## hcp Tc (P63/mmc)
PBE0 results
volume: 14 A^3/atom
expt.: volume = 14.30 Å³/atom (diffraction)

## Sr(NO3)2 (No. 205)
r2SCAN+D4 results
static relative permittivity: 6
expt.: static permittivity = 5.33 (cubic, at 167 kHz)

## AlB2-type TbB2
MACE-MPA-0 (a learned potential that was trained on PBE), at its own relaxed structure and not DFT's results
E_form: -0.5 eV atom⁻¹

## NaNO2 (Imm2)
r2SCAN+rVV10 results
E_form: -1.0 eV atom⁻¹
expt.: formation enthalpy = -358.65 kJ/mol (298 K)

## brucite Mg(OH)2
SCAN results
remark: without LO-TO splitting
highest Γ-point phonon frequency: 3806 cm-1
expt.: highest zone-centre phonon = 3698 cm⁻¹ (brucite, A2u O-H stretching mode, IR-active)

## rock salt ScN
HSE06+D3 results
calculated band-gap energy: 0.8 eV
expt.: band gap = 0.9 eV

## DyFeO3 orthoferrite
PBE+U results
remark: of the electrons alone, at long wavelengths
index of refraction: 2.51
double refraction: 0.0783
expt.: size of the birefringence = 0.034 (orthorhombic perovskite, at 633 nm)

## V2AlC MAX phase
revTPSS results
polycrystalline shear modulus G: 140 GPa
Young's modulus (isotropic average): 335 GPa
orientation-averaged Poisson's ratio: 0.197
second-order elastic constant C11: 354 GPa
second-order elastic constant C12: 80.0 GPa
second-order elastic constant C13: 112 GPa
expt.: shear modulus = 116 GPa, Young's modulus = 277 GPa (polycrystal, ultrasonic speeds of sound), Poisson's ratio = 0.2 (211 MAX phase)

## Li2GeO3 (No. 36)
DFT-r2SCAN results
a-axis length: 9.583 angstrom
lattice parameter b: 5.449 angstrom
unit cell dimension c: 4.852 angstrom
expt.: a = 9.634, b = 5.481, c = 4.843 Å (diffraction, on the paper's own axes)

## cubic perovskite KMnF3 (No. 221)
r2SCAN+rVV10 results
bulk elastic modulus: 73 GPa
expt.: bulk modulus = 64.89 GPa (cubic perovskite, 298 K, adiabatic, from single-crystal elastic constants, ultrasonic pulse)

## β-FeB (Pnma)
rev-vdW-DF2 results
polycrystalline shear modulus G: 139 GPa
Young's modulus (isotropic average): 360 GPa
orientation-averaged Poisson's ratio: 0.298
second-order elastic constant C11: 380 GPa
second-order elastic constant C12: 258 GPa
second-order elastic constant C13: 195 GPa
expt.: Young's modulus = 343.23 GPa (293 K), Poisson's ratio = 0.15

## FeB-type MnB (Pnma)
rVV10 results
volume: 8 A^3/atom
expt.: volume = 8.59 Å³/atom (300 K, diffraction)

## 1T-PtS2 (P-3m1)
B3LYP results
remark: it relaxed far from the starting structure
calculated smallest direct band-gap energy E_g,dir: 3.06 eV

## cyanospinel K2Zn(CN)4
DFT-PBE results
a-axis length: 12.688 angstrom
expt.: a = 12.57 Å (H1_1 (spinel type), diffraction)

## AuIn2 (No. 225)
optB88-vdW results
longitudinal elastic wave velocity: 2.82 km/s
shear wave velocity: 1.32 km/s
T_Debye: 151 K
expt.: Debye temperature = 187 K

## ferrosilite (FeSiO3) (No. 61)
r2SCANh results
bulk elastic modulus: 92 GPa
expt.: bulk modulus = 101 GPa (295 K, Voigt-Reuss-Hill average of measured elastic constants)

## scheelite-type EuWO4
RPBE results
volume: 16 A^3/atom

## orthorhombic BiTaO4
r2SCAN0 results
a-axis length: 5.618 angstrom
lattice parameter b: 11.749 angstrom
unit cell dimension c: 4.958 angstrom
expt.: a = 5.638, b = 11.773, c = 4.961 Å (diffraction, on the paper's own axes)

## chalcopyrite CdGeAs2
r2SCAN+D3 results
second-order elastic constant C33: 83.6 GPa
second-order elastic constant C44: 43.1 GPa
second-order elastic constant C66: 40.5 GPa
expt.: C33 = 83.4 GPa (chalcopyrite, single crystal, 290 K, ultrasonic wave velocity), C44 = 42.1 GPa (tetragonal, single crystal, 298 K), C66 = 42.3 GPa (single crystal)

## rock-salt TaC (Fm-3m)
HSEsol results
E_form: -0.8 eV atom⁻¹
expt.: formation enthalpy = -144.8 kJ/mol (face-centred cubic)

## bismuthinite (Bi2S3) (No. 62)
r2SCAN+D3 results
remark: without LO-TO splitting
highest Γ-point phonon frequency: 306 cm-1

## Cs2Ag2TiS4 (No. 132), lattice parameters and atomic positions from r2SCAN+rVV10
CAM-B3LYP results
calculated band-gap energy: 5.0 eV
expt.: band gap = 2.44 eV (optical absorption)

## ZnTe (F-43m), on the r2SCAN+rVV10 structure
r2SCAN+rVV10 with independent particles and HSE06's gap, at long wavelengths results
index of refraction: 2.73
double refraction: 0.000
expt.: refractive index = 2.8 (zincblende, at 1030 nm)

## chalcopyrite AgInS2 (No. 122)
r2SCAN+D3 results
a-axis length: 5.868 angstrom
unit cell dimension c: 11.254 angstrom
expt.: a = 5.828, c = 11.19 Å (chalcopyrite, L.T., 298 K)